Computed values

At the optB88-vdW level, SnGeS₄ (P2/m) shows an atomic volume of 21.8 A^3/atom. According to LAK, a neutral zinc vacancy (VZn) (site 1 of 3) in Zn₂MgO₃ (Pmm2) (24-atom cell) has a net spin magnetization integrated over the cell of 2 μ_B and a maximum spin magnetic moment on a single atom of 0.378 μ_B. According to PET-OMat-S (machine-learned potential), a neutral silicon self-interstitial (Siᵢ) in PdHfSi (Pnma) (24-atom cell, from the pure elements) has a formation enthalpy of 3.89 eV. At the r²SCAN level, WMoIrCoCu4 (Amm2) shows a density of 12.61 g/cc, a mean NN distance of 2.486 Å, an a-axis length of 4.266 Å, a b-axis length of 5.212 Å, a c lattice constant of 9.300 Å and an average distance between Co and its 12 nearest neighbours of 2.631 Å. According to PBEsol, neutral nitrogen at an interstitial site (Nᵢ) in C15 Ni₂Sc (24-atom cell) has a largest host-atom relaxation distance of 0.498 Å. At the PET-OMat-S (machine-learned potential) level, a neutral magnesium vacancy (VMg) (site 1 of 2) in SnMg₂GeO₆ (R3) (40-atom cell, from the pure elements) shows a formation enthalpy of 8.37 eV. According to PBE, the (0001) facet of AlCoO₃ (R3̄) (8.6 Å film) has an EA of 5.48 eV. According to r²SCAN, the (111) surface of Sn (Fm-3m) (13.9 Å film) has an electronic density of states near the Fermi level (within about 0.2 eV) of 0.483 states/eV per atom. At the SevenNet-l3i5+D3(BJ) (machine-learned potential) level, hafnium titanate (P2₁) shows a formation energy of -3.29 eV atom⁻¹. In the lab, HfTiO4 (orthorhombic alpha-PbO2 type, disordered, Pbcn) shows a formation enthalpy of -2034 kJ/mol (powder, 298 K, oxide-melt solution calorimetry with tabulated oxide enthalpies). At the PBE level, Mg substituting for Bi in a sheet of BiSbSeTe2 (1 in 4) (remark: doubtful) shows an energy of substitution of -0.55 eV. According to SevenNet-0 (machine-learned potential), the (001) facet of ReSTe (F4̄3m) (15.0 Å film) has a specific surface energy of 0.25 J m⁻². According to PBEsol, Pt₃W (I4/mmm) (remark: doubtful: it includes the strain energy of another functional's geometry) has a formation energy of -0.28 eV atom⁻¹.